crystal & space group & case & method & remark & result & measured \\
\hline
Gd1 I6 Na3 & No. 5 & - & PBE+U & - & volume 42 Å^3/atom & - \\
F7 V1 Y1 & No. 11 & - & r2SCAN meta-GGA & - & magnetization M 0.1 μB per atom & - \\
Au1 Ga1 Se1 Te1 & No. 187 & - & PBE+D3(BJ) & - & density of states within about 0.2 eV of the Fermi energy 0.395 states/eV per atom & - \\
Hf2 N2 O1 & No. 8 & +6.75% shear strain between [010] and [100] & PBE0@PBE & - & computed minimum direct energy gap 3.942 eV & - \\
HfSnO4 & Cmmm & +2.4% uniaxial strain along [001], other dimensions held & DFT (PBEsol) & - & softest optical mode frequency at q = 0 (negative if unstable) 113.9 1/cm & - \\
CuPt-ordered GaAlAs2 & R3m & at 1.5 GPa & GFN1-xTB (tight binding) & without LO-TO splitting & highest-frequency Γ mode without LO–TO splitting 337 1/cm & - \\
Co2ZrSi2 & I4/mmm & -1.5% biaxial strain in the (001) plane & r2SCAN meta-GGA & doubtful: it includes the strain energy of another functional's geometry & strain energy 11.70 meV/atom & - \\
La2 Se3 & No. 166 & - & DFT-LDA & - & elastic constant C$_{33}$ 30.08 GPa; elastic constant C$_{44}$ 3.11 GPa; Voigt-Reuss-Hill Poisson ratio ν$_{VRH}$ 0.340 & - \\
Cd1 O4 Zn3 & No. 8 & - & MACE-MPA-0 (machine-learned potential) & - & E$_{form}$ -1.4 eV atom⁻¹ & - \\
Si4 V1 W2 Zr1 & No. 25 & at 4 GPa & DFT (PBE) & - & density of states within about 0.2 eV of the Fermi energy 0.521 states/eV per atom & - \\
WVO4 & Cmmm & -2% uniaxial strain along [100] & DFT (PBEsol) & - & cell length a 6.494 Å; lattice constant b 6.777 Å; c-axis lattice parameter 2.810 Å; volumetric mass density 8.023 g/cm^3; mean NN distance 1.929 Å; minimum distance from V to its nearest neighbors 1.936 Å & - \\
Cu1 Mg14 Mn1 O16 & No. 123 & -2.4% biaxial strain in the (001) plane, other dimensions held & MACE-MPA-0 (machine-learned potential) & - & strain energy 12.89 meV/atom; average of the two in-plane principal stresses (tension taken as positive) -9.462 GPa & - \\
K1 Li7 Ni2 O6 & No. 12 & - & r2SCAN meta-GGA & - & magnetization M 0.0 μB per atom & - \\
Mo2 S3 Se1 & No. 44 & - & GFN1-xTB (tight binding) & doubtful: it relaxed to a cell whose proportions differ from the given one's by over 8% & volume 18 Å^3/atom & - \\
In1 Mo3 Se3 & No. 176 & -3% biaxial strain in the (0001) plane & DFT (PBEsol) & - & cell length a 8.482 Å; c-axis lattice parameter 4.513 Å; volumetric mass density 7.553 g/cm^3; mean NN distance 2.666 Å; minimum distance from Mo to its nearest neighbors 2.576 Å; longest center-to-vertex distance in the Mo coordination polyhedron 2.725 Å & unstrained In1 Mo3 Se3 (P63/m): a = 8.881 Å \\
Rb2AgInCl6 double perovskite & Fm-3m & -1.5% biaxial strain in the (001) plane & DFT (PBEsol) & doubtful & directionally averaged hole effective mass (harmonic mean) 0.567 m_0 & - \\
Pb1 Se1 Sn1 Te1 & No. 31 & at 6 GPa & TASK & - & electron effective mass 0.17 m_0 & - \\
fluorite TiO2 & Fm-3m & - & WC & - & directionally averaged hole effective mass (harmonic mean) 0.573 m_0 & TiO2 (anatase, I41/amd): hole mass 0.8 m_e \\
TiZrO4 & R-3m & - & DFT (PBEsol) & - & volume 10 Å^3/atom & - \\
Mg1 Se2 Zn1 & No. 166 & - & DFT (PBE) & doubtful & directionally averaged hole effective mass (harmonic mean) 0.572 m_0 & - \\
Al2 As3 Ga2 Sb1 & No. 115 & - & HSE06@PBE & - & computed minimum direct energy gap 1.403 eV & - \\
Mo1 Re1 Se4 & - & atomically thin sheet & WC & - & density of states within about 0.2 eV of the Fermi energy 0.472 states/eV per atom & - \\
zinc-blende SiC & - & +1% biaxial strain in the (111) plane & PET-OMat-S (machine-learned potential) & - & volume 11 Å^3/atom & unstrained SiC (F-43m): volume 10.35 Å³/atom (diffraction) \\
cubic ZrC & - & - & RPBE & - & E$_{form}$ -1.0 eV atom⁻¹ & formation enthalpy -48.5 kcal/mol (298 K) \\